Calculated properties

AlSb (#216) by vdW-DF-cx => isotropic shear modulus 29.1 GPa, isotropic Young's modulus 73.9 GPa, isotropic Poisson's ratio 0.271, elastic constant C11 80.4 GPa, elastic constant C12 40.6 GPa, elastic constant C13 40.6 GPa [experimental value: shear modulus 31.9 GPa, Young's modulus 83 GPa (polycrystal, 298 K), Poisson's ratio 0.33 (zincblende), C11 89.4 GPa (ZnS type, single crystal, adiabatic), C12 43.41 GPa (zinc blende, 300 K)]
Magnéli phase V₅O₉ (#2) by BEEF-vdW => volume 10.3 Å³ per atom [experimental value: volume 9.99 Å³/atom (diffraction)]
half-Heusler TiCoSb by PBE+D3 => longitudinal speed of sound 5.89 km/s, transverse speed of sound 3.29 km/s, Debye temperature 428 K [experimental value: longitudinal speed of sound 5.691 km/s (half-Heusler, ceramic), transverse speed of sound 3.23 km/s (half-Heusler, ceramic), Debye temperature 417 K (half-Heusler, from elastic constants, sound velocity measurement)]
Ba₃NiTa₂O₉ (#164) by PBE0 => calculated band gap 5.76 eV
rutile GeO₂ (#136) by r²SCAN+D3 => bulk modulus 258 GPa [experimental value: bulk modulus 257.6 GPa (rutile, ultrasonics)]
L12 CrPt₃ by RPBE => volume 15.3 Å³ per atom [experimental value: volume 14.52 Å³/atom (diffraction)]
Ba₂YCu₃O₇ (#47) by DFT (PBEsol) => lattice constant a 3.786 Å, lattice constant b 3.859 Å, lattice constant c 11.500 Å [experimental value: a = 3.819, b = 3.883, c = 11.669 Å (295 K, on the paper's own axes)]
Mn₃Sn (#194) by revPBE => volume 15.2 Å³ per atom [experimental value: volume 15.77 Å³/atom (diffraction)]
WB₄ (#194) by r²SCAN+rVV10 => isotropic shear modulus 232 GPa, isotropic Young's modulus 557 GPa, isotropic Poisson's ratio 0.199, elastic constant C11 587 GPa, elastic constant C12 121 GPa, elastic constant C13 102 GPa
B₆P (#166) by AM05 => energy of formation -0.29 eV per atom [experimental value: formation enthalpy -129.7 kJ/mol (298 K, from white phosphorus; uncertainty up to 25 kcal/mol; assumed Debye temperature used, vapour equilibrium)]
Ba5Nb4O15 (P-3m1) by r²SCAN+D4 => energy of formation -3.26 eV per atom
LuCo3B2 (P6/mmm) by r²SCAN0 => net moment 0.15 μB per atom
B1 ZrN by vdW-DF2 => elastic constant C33 446 GPa, elastic constant C44 105 GPa, elastic constant C66 105 GPa [experimental value: C44 138 GPa (rock salt)]
AgBiP₂S₆ (#2) by DFT (PBE) (remark: it relaxed far from the starting structure) => lattice constant a 6.521 Å, lattice constant b 7.646 Å, lattice constant c 10.076 Å, cell angle α 96.45 degrees, cell angle β 89.50 degrees, cell angle γ 97.32 degrees [experimental value: a = 6.383, b = 7.144, c = 9.537 Å (single crystal, 298 K, single-crystal X-ray diffraction, on the paper's own axes)]
FeB-type YPt by DFT (PBE) => energy of formation -1.27 eV per atom [experimental value: formation enthalpy -208 kJ/mol (powder, direct synthesis calorimetry at 1473 K)]
K₃YF₆ (#14) by r²SCAN0 => volume 18.3 Å³ per atom
CsBi₃Se₅ (#62) by PBE+D3 => volume 32.2 Å³ per atom [experimental value: volume 32.86 Å³/atom (293 K, diffraction)]
Be2C (Fm-3m) by vdW-DF3-opt2 => energy of formation -0.30 eV per atom [experimental value: formation enthalpy -28 kcal/mol (cubic)]
rutile SnO₂ (#136) by RPBE => bulk modulus 157 GPa [experimental value: bulk modulus 218 GPa (rutile, K' assumed 7)]
AgTe (Pnma) by DFT (r2SCAN) => volume 26.8 Å³ per atom [experimental value: volume 25.74 Å³/atom (diffraction)]
chalcopyrite CuAlTe₂ by revPBE => volume 28.8 Å³ per atom
NaSmP2S6 (P21/c) by r²SCANh => volume 22.2 Å³ per atom [experimental value: volume 21.80 Å³/atom (diffraction)]
ZnAs2 (P21/c), on the r2SCAN structure by G₀W₀@PBE => calculated band gap 0.80 eV [experimental value: band gap 1.05 eV (monoclinic, exciton optical spectroscopy)]
monoclinic WO₃ (#14) by DFT (r2SCAN) => volume 13.4 Å³ per atom [experimental value: volume 13.22 Å³/atom (diffraction)]